First-principles data

compound  space group  system  functional  remark  result  observed
orthorhombic YbAu₃  No. 59  -  r2SCAN meta-GGA  doubtful  length of lattice vector a 4.970 Å; lattice parameter b 6.049 Å; cell length c 5.215 Å; average distance from each atom to its closest neighbor 2.962 Å; min. internuclear distance 2.951 Å  a = 4.928, b = 5.98, c = 5.077 Å (diffraction, on the paper's own axes)
tetragonal FeMnAl₂  No. 123  Pt incorporated on the Fe sublattice, 1 out of 8  r2SCAN meta-GGA  doubtful: the cells may be in different spin or electronic states, so their differences needn't come from the stated change  length of lattice vector a 2.916 Å; cell length c 6.130 Å; average nearest-neighbor distance at the 8-coordinate dopant site 2.551 Å; volumetric strain based on volume per atom 4.654 %  -
hexagonal NbWCo₆  No. 187  -  DFT (PBEsol)  -  length of lattice vector a 5.070 Å; cell length c 4.066 Å  -
trigonal Ru₃RhPt  No. 156  Ga incorporated on the Pt sublattice (next to 6 Pt, 3 Rh and 3 Ru), dopant: Ga, 16.7%  r2SCAN meta-GGA  -  length of lattice vector a 2.717 Å; cell length c 21.71 Å; average nearest-neighbor distance at the 12-coordinate dopant site 2.726 Å; volumetric strain based on volume per atom -0.303 %  -
tetragonal YSc₂In₃N₆  No. 123  La incorporated on the Y sublattice, 1 out of 4  r2SCAN meta-GGA  -  length of lattice vector a 3.328 Å; cell length c 13.88 Å; average nearest-neighbor distance at the 6-coordinate dopant site 2.425 Å; volumetric strain based on volume per atom 1.618 %  -
B2 NiMn  No. 221  As incorporated on the Mn sublattice, 1 out of 16  r2SCAN meta-GGA  -  length of lattice vector a 2.920 Å; average nearest-neighbor distance at the 8-coordinate dopant site 2.513 Å; volumetric strain based on volume per atom 0.115 %  -
triclinic LaZnGa₃  No. 2  -  r2SCAN meta-GGA  -  length of lattice vector a 5.707 Å; lattice parameter b 5.754 Å; cell length c 6.042 Å  -
monoclinic Au₇Ag₃Sn₂  No. 10  -  r2SCAN meta-GGA  -  length of lattice vector a 4.006 Å; lattice parameter b 4.094 Å; cell length c 14.65 Å  -
D019 Mn₃Ge  -  Zn incorporated on the Ge sublattice, 1 out of 6  r2SCAN meta-GGA  -  length of lattice vector a 5.464 Å; cell length c 4.399 Å; average nearest-neighbor distance at the 12-coordinate dopant site 2.717 Å; volumetric strain based on volume per atom 1.085 %  -
orthorhombic Ir₂Si  No. 62  Ge incorporated on the Si sublattice, 1 out of 8  r2SCAN meta-GGA  -  length of lattice vector a 5.294 Å; lattice parameter b 3.995 Å; cell length c 7.686 Å; average nearest-neighbor distance at the 7-coordinate dopant site 2.517 Å; volumetric strain based on volume per atom 0.738 %  -
Au6Cu3Ga2  P-1  -  r2SCAN meta-GGA  -  length of lattice vector a 4.923 Å; lattice parameter b 6.157 Å; cell length c 6.518 Å  -
trigonal MnIr₃Al₂  No. 164  -  DFT (PBEsol)  -  length of lattice vector a 4.231 Å; cell length c 5.187 Å; crystal density 14.16 g/cm³; average distance from each atom to its closest neighbor 2.581 Å; min. internuclear distance 2.575 Å  -
rhombohedral cesium dibromoiodate(I)  No. 166  -  r2SCAN meta-GGA  -  length of lattice vector a 6.584 Å; cell length c 13.02 Å; crystal density 4.276 g/cm³; average distance from each atom to its closest neighbor 2.986 Å; average distance d_avg from Cs to the 8 nearest atoms 3.829 Å  CsIBr2 (Pnma): density = 4.25 g/cm³ (298 K)
tetragonal Sr₂PdNi₃As₄  No. 115  Sb incorporated on the As sublattice (site 3 of 3), dopant: Sb, 25%  r2SCAN meta-GGA  -  length of lattice vector a 4.351 Å; cell length c 9.871 Å; average nearest-neighbor distance at the 5-coordinate dopant site 2.619 Å; volumetric strain based on volume per atom 4.944 %  -
cubic Ti₂MoRh  No. 225  -  r2SCAN meta-GGA  -  length of lattice vector a 6.219 Å; crystal density 8.133 g/cm³; average distance from each atom to its closest neighbor 2.693 Å; average distance d_avg from Rh to the 8 nearest atoms 2.693 Å  -
cubic CrPt₇  No. 225  Fe incorporated on the Pt sublattice (next to 12 Pt), dopant: Fe, 14.3%  DFT (PBEsol)  -  length of lattice vector a 7.722 Å; average nearest-neighbor distance at the 12-coordinate dopant site 2.730 Å; volumetric strain based on volume per atom -2.730 %  -
Hf6FeGe2  P31m  -  r2SCAN meta-GGA  -  length of lattice vector a 7.519 Å; cell length c 3.464 Å  -
monoclinic HfPtS₃Se  No. 6  -  HSE06+D3  -  length of lattice vector a 6.018 Å; lattice parameter b 3.603 Å; cell length c 5.981 Å; crystal density 7.038 g/cm³; average distance from each atom to its closest neighbor 2.423 Å; conventional unit cell angle β 93.12 °  -
monoclinic VNbO₄  No. 13  -  HSE06 hybrid DFT  -  length of lattice vector a 4.643 Å; lattice parameter b 5.574 Å; cell length c 5.017 Å; crystal density 5.319 g/cm³; average distance from each atom to its closest neighbor 1.928 Å; conventional unit cell angle β 91.35 °  -
orthorhombic MoPt₃  No. 47  Ni incorporated on the Pt sublattice (next to 4 Mo and 8 Pt), dopant: Ni, 4.17%  r2SCAN meta-GGA  -  length of lattice vector a 2.765 Å; lattice parameter b 3.958 Å; cell length c 5.507 Å; average nearest-neighbor distance at the 12-coordinate dopant site 2.730 Å; volumetric strain based on volume per atom -0.777 %  -
tetragonal YScZnIn  No. 131  -  r2SCAN meta-GGA  -  length of lattice vector a 5.017 Å; cell length c 7.221 Å; crystal density 5.739 g/cm³; average distance from each atom to its closest neighbor 3.091 Å; average distance d_avg from Y to the 8 nearest atoms 3.091 Å  -
monoclinic sodium manganese orthosilicate  No. 7  Li incorporated on the Na sublattice (site 1 of 2), 1 out of 8  r2SCAN meta-GGA  -  length of lattice vector a 5.279 Å; lattice parameter b 5.635 Å; cell length c 8.629 Å; average nearest-neighbor distance at the 4-coordinate dopant site 2.115 Å; volumetric strain based on volume per atom -2.147 %  -
Ba2ZnAl2  C2/m  Hg substituting for Zn, 1 in 7  r2SCAN meta-GGA  -  length of lattice vector a 8.356 Å; lattice parameter b 10.46 Å; cell length c 4.365 Å; average nearest-neighbor distance at the 4-coordinate dopant site 2.660 Å; volumetric strain based on volume per atom 0.558 %  -
orthorhombic AgSe₂NbO₇  No. 63  Al incorporated on the Se sublattice, 1 out of 8  r2SCAN+D3(BJ)  -  length of lattice vector a 10.89 Å; lattice parameter b 7.435 Å; cell length c 7.297 Å; average nearest-neighbor distance at the 3-coordinate dopant site 1.776 Å; volumetric strain based on volume per atom -3.030 %  -
AgAlSiTe4  I-4  -  HSE06 hybrid DFT  -  length of lattice vector a 6.162 Å; cell length c 11.43 Å; crystal density 5.156 g/cm³; average distance from each atom to its closest neighbor 2.584 Å; average distance d_avg from Te to the 3 nearest atoms 2.659 Å  -
hexagonal HfZrTiN₃  No. 187  Ta incorporated on the Hf sublattice (site 1 of 2), 1 out of 8  r2SCAN meta-GGA  -  length of lattice vector a 3.087 Å; cell length c 16.04 Å; average nearest-neighbor distance at the 6-coordinate dopant site 2.201 Å; volumetric strain based on volume per atom -0.442 %  -
tetragonal Cs₂NaFeBr₆  No. 139  -  DFT (PBEsol)  not the ground state  length of lattice vector a 7.653 Å; cell length c 10.82 Å  -
ZrGa2-type TiAl₂  -  Pb incorporated on the Al sublattice (site 3 of 3), 1 out of 24  r2SCAN meta-GGA  -  length of lattice vector a 3.939 Å; lattice parameter b 12.17 Å; cell length c 3.998 Å; average nearest-neighbor distance at the 12-coordinate dopant site 2.904 Å; volumetric strain based on volume per atom 1.720 %  -
Heusler ScPd₂In  No. 225  Au incorporated on the Pd sublattice, 1 out of 16  r2SCAN meta-GGA  -  length of lattice vector a 6.545 Å; average nearest-neighbor distance at the 8-coordinate dopant site 2.860 Å; volumetric strain based on volume per atom 0.586 %  -
orthorhombic lithium hydroselenide  No. 40  -  DFT (PBEsol)  doubtful  length of lattice vector a 6.384 Å; lattice parameter b 5.939 Å; cell length c 5.585 Å  -
Zn5S2SeTe2  Cm  Cl substituting for S (site 1 of 2), 1 in 6  r2SCAN meta-GGA  -  length of lattice vector a 13.52 Å; lattice parameter b 4.133 Å; cell length c 9.962 Å; average nearest-neighbor distance at the 4-coordinate dopant site 2.625 Å; volumetric strain based on volume per atom 2.425 %  -
zircon-type lutetium vanadate  -  Sb incorporated on the Lu sublattice, 1 out of 6  r2SCAN meta-GGA  -  length of lattice vector a 7.033 Å; cell length c 6.242 Å; average nearest-neighbor distance at the 8-coordinate dopant site 2.358 Å; volumetric strain based on volume per atom 0.909 %  -